DFT results

According to MACE-MPA-0 (machine-learned potential), rhombohedral PbSi9 (R3m, #160) has a formation enthalpy of 0.14 eV atom⁻¹.
According to PET-OMAD-S (machine-learned potential), rhombohedral Li2GeWO6 (R-3, #148) (remark: without LO-TO splitting) has a highest-frequency Γ mode without LO–TO splitting of 888 cm^-1.
At the PET-OMAD-S (machine-learned potential) level, monoclinic ScSi2NbTe8 (Cm, #8) shows a volume per atom of 27.0 Å^3/atom.
According to DFT-PBEsol, a neutral Lu-site vacancy (V_Lu) in zircon-type LuPO4 (36-atom supercell, elemental reference states) has an E_form of 15.35 eV.
According to DFT-PBEsol, Zr2AlC MAX phase (P63/mmc) has a volume per atom of 17.0 Å^3/atom.
At the SCAN level, a (001) slab of rock-salt LiBr (film thickness 10.8 Å) (remark: doubtful: it includes the strain energy of another functional's geometry) shows an E_surf of 0.16 J m-2.
According to WC, a neutral Ta-site vacancy (V_Ta) (site 1 of 2) in monoclinic TaNb2P3 (Cm, #8) (36-atom supercell, elemental reference states) (remark: doubtful: it includes the strain energy of another functional's geometry) has an E_form of 4.33 eV.
At the DFT-PBEsol level, neutral interstitial Mg (Mg_i) in rhombohedral MgZnGe2O6 (R3, #146) (40-atom supercell, elemental reference states) shows an E_form of 1.94 eV.
At the WC level, a (110) slab of cubic AlN (Fm-3m, #225) (film thickness 12.9 Å) (remark: doubtful: it includes the strain energy of another functional's geometry) shows an E_surf of 3.34 J m-2.
According to vdW-DF, a (100) slab of D022 VAl3 (film thickness 5.7 Å) has a D(E) averaged from about 0.2 eV below to about 0.2 eV above E_F of 0.701 states/eV per atom, a spin polarization near the Fermi level of -17.45 % and a max. atomic spin moment m_s of 1.069 μ_B.
At the DFT-PBEsol level, a neutral Ga-site vacancy (V_Ga) (site 4 of 4) in trigonal InGa4AlN6 (P3m1, #156) (36-atom supercell, elemental reference states) shows an E_form of 7.60 eV.
At the DFT-PBE level, Ni2Ge3 (P-3m1) shows a volume per atom of 15.1 Å^3/atom.
According to r²SCAN+rVV10, neutral antisite I on the Bi sublattice (I_Bi) (3-fold site) in beta-BiI (C2/m, #12) (24-atom supercell, Bi-rich conditions) (remark: doubtful: it includes the strain energy of another functional's geometry) has an E_form of 1.71 eV.
At the DFT-PBEsol level, a (001) slab of orthorhombic FeB (Cmcm, #63) (film thickness 4.4 Å) shows a D(E) averaged from about 0.2 eV below to about 0.2 eV above E_F of 0.867 states/eV per atom, a spin polarization near the Fermi level of -49.59 % and a max. atomic spin moment m_s of 1.617 μ_B.
According to SCAN, a sheet of hexagonal BN (P-6m2, #187) (3 layers thick) has a theoretical band gap of 4.90 eV. Experiment gives BN (P-6m2) an optical gap of 6.1 eV (film, 1 layer, 10 K, deep-UV reflectance and photoluminescence).
At the MACE-MPA-0 (machine-learned potential) level, RuNiCu3 (I4mm) shows a B_0 of 164 GPa.
According to DFT-PBE, a neutral C vacancy in Ti4CN3 (R-3m) (32-atom cell) has a mean outward relaxation of the nearest neighbours around the defect of 0.083 Å and a largest atomic shift in the host crystal of 0.084 Å.
According to DFT-PBEsol, rhombohedral Hf2CN (R-3m, #166) has a volume per atom of 11.8 Å^3/atom.
According to PET-OMat-S+D3(BJ) (machine-learned potential), the (11-20) surface of InGaN2 (R3m) (6.8 Å film) has an E_surf of 1.61 J m-2.
At the HSE03 level, tetragonal SnF2 (P41212, #92) shows a theoretical band gap of 4.03 eV.
According to DFT-r2SCAN, monoclinic Hf6Al2CN (C2/m, #12) has an avg. distance from N to its 6 NNs of 2.250 Å and an avg. distance from C to its 6 NNs of 2.263 Å.
According to PET-OMat-S (machine-learned potential), monoclinic RuCo6 (C2/m, #12) has a lowest zone-center optical phonon frequency (negative if imaginary) of 135.7 cm^-1.
According to WC, a sheet of Ge4H (with Br for the outermost H) has a theoretical direct gap E_g,dir of 0.173 eV.
According to DFT-PBE, monoclinic WMoSe3Te (C2/m, #12) has a m_e* of 0.52 m_e.
According to optB88-vdW, Ga substituting for Si in orthorhombic PtSi (Pnma) (12.5% Ga) has a D(E) averaged from about 0.4 eV below to about 0.4 eV above E_F of 0.218 states/eV per atom.
According to DFT-PBE, CuAl2-type AgIn2 has a formation enthalpy of -0.03 eV atom⁻¹.
At the DFT-r2SCAN level, ferroelectric NaNO2 shows a formation enthalpy of -0.96 eV atom⁻¹. When NaNO2 (Imm2) is measured, the formation enthalpy is -85.9 kcal/mol (298 K).
At the DFT-PBE level, orthorhombic LuRuB4 (Pbam, #55) shows a volume per atom of 9.9 Å^3/atom.
At the PET-OMAD-S (machine-learned potential) level, a sheet of In3Ga3S3Te2Se shows a formation enthalpy of -0.44 eV atom⁻¹.
According to rev-vdW-DF2, orthorhombic PdSeS (Pca21, #29) has a lattice parameter a of 5.777 Å, a unit cell dimension b of 5.686 Å and a c-axis length of 7.375 Å.
At the DFT-PBEsol level, a Bi substitutional on Pb (Bi_Pb) in cubic Rb2PbCl6 (Fm-3m, #225) (substituted fraction x = 1/4) (remark: doubtful: the moment doesn't fit the electron count, so bands are partly filled on this k-mesh) shows a total spin magnetic moment of the cell of 0.750 μ_B and a max. atomic spin moment m_s of 0.110 μ_B.
At the rev-vdW-DF2 level, Ir2P (Fm-3m) shows a D(E) averaged from about 0.2 eV below to about 0.2 eV above E_F of 0.303 states/eV per atom and a mean Fermi speed of 9.815 10⁵ m/s.